DFT results

1. Cs₄Y₃NpSe₈ in R3̄m, rhombohedral: r²SCAN+rVV10 volume 32.5 Å³/atom
2. Cs₄Zn₃F₁₀ in Cmce, orthorhombic: r²SCAN volume 18.3 Å³/atom; vs experiment: volume 18.35 Å³/atom (293 K, diffraction)
3. C16H6O8Zn2 in C2/c: r²SCAN+rVV10 volume 11.4 Å³/atom
4. ScCoSn₄ in I4/mcm, tetragonal: r²SCAN volume 21.8 Å³/atom
5. YIr2B2 in Fddd: r²SCAN volume 14.6 Å³/atom; vs experiment: volume 14.40 Å³/atom (diffraction)
6. Y2Ni3PdAs4 in P-4m2: r²SCAN volume 16.6 Å³/atom
7. RbNaIn₂Br₆ in R3, rhombohedral: r²SCAN+rVV10 volume 34.3 Å³/atom
8. Ca₃Ir(CN)₃ in P6₃/m, hexagonal: r²SCAN volume 16.1 Å³/atom
9. Mg₂Ag₅Au₅ in C2/m, monoclinic: r²SCAN volume 17.4 Å³/atom
10. Ca₂PdSi₃ in Fmmm, orthorhombic: r²SCAN volume 20.8 Å³/atom
11. MgAgAu₂ in Fm3̄m, cubic: r²SCAN volume 17.5 Å³/atom
12. PbMgCoF6 in P-31c: r²SCAN+U volume 14.3 Å³/atom
13. RbHgPaCl6 in P-31c: r²SCAN+rVV10 volume 36.2 Å³/atom
14. ScMo₂B₂ in P4/mbm, tetragonal: r²SCAN volume 11.9 Å³/atom
15. La₅Si₂B₈ in P4/mbm, tetragonal: r²SCAN volume 16.7 Å³/atom
16. Y₂NiSi in P2₁/m, monoclinic: r²SCAN volume 21.4 Å³/atom